First-principles data

AgCdGeNaO4 (I-4, #82) by evGW0@PBEsol -> theoretical smallest direct gap 2.389 eV
zinc oxide (ZnO) (I4cm, #108) by HSE06 -> theoretical smallest direct gap 2.635 eV [lab value: ZnO (P63mc): band gap 3.37 eV (300 K)]
Cd3Zn2Se2Te3 (Imm2), +2% biaxial strain in the (010) plane by r2SCAN -> theoretical smallest direct gap 0.938 eV
AsCsP2Zn4 (P4/mmm, #123) by HSE06 -> theoretical smallest direct gap 0.866 eV
strontium tin sulfide (Sr6SnS8) (Fm-3m, #225) by r2SCAN -> theoretical smallest direct gap 1.513 eV
SnPb4Se2Te3 (R3m) by AM05 -> theoretical smallest direct gap 0.386 eV
cadmium mercury zinc telluride (CdHgZn2Te4) (P3m1, #156) by HSE06 -> theoretical smallest direct gap 1.112 eV
GeI2Sr4Te (P2/m, #10) by LDA -> theoretical smallest direct gap 0.145 eV
LiScNiSi (F-43m) by WC -> theoretical smallest direct gap 1.091 eV
MgPb3SeTe3 (R3m, #160) by HSE06 -> theoretical smallest direct gap 1.601 eV
hafnium zirconium sulfide (HfZrS4) (P2/m, #10), biaxial ε_∥ = -0.8%, (001) plane by HSE06+D3(BJ) -> theoretical smallest direct gap 1.817 eV
CsLaO8Se2 (P-3m1, #164) by PBEsol (remark: doubtful: two programs disagree under PBEsol) -> theoretical smallest direct gap 4.159 eV
silver calcium lead bromide (Ag2CaPbBr6) (R3, #146), at the lattice parameters of Na2CaPbBr6 by SCAN -> theoretical smallest direct gap 3.013 eV
Sr2Sb2O2S3 (C2/m), -1.2% biaxial strain in the (001) plane by GW (G0W0@r²SCAN) -> theoretical smallest direct gap 2.103 eV [lab value: unstrained Sr2Sb2O2S3 (P21/c): band gap 2.44 eV (powder, diffuse reflectance)]
GeSi7 (P-43m) by LDA -> theoretical smallest direct gap 0.286 eV
Hg4Mg3S5Se2 (R3m, #160) by HSE06 -> theoretical smallest direct gap 1.105 eV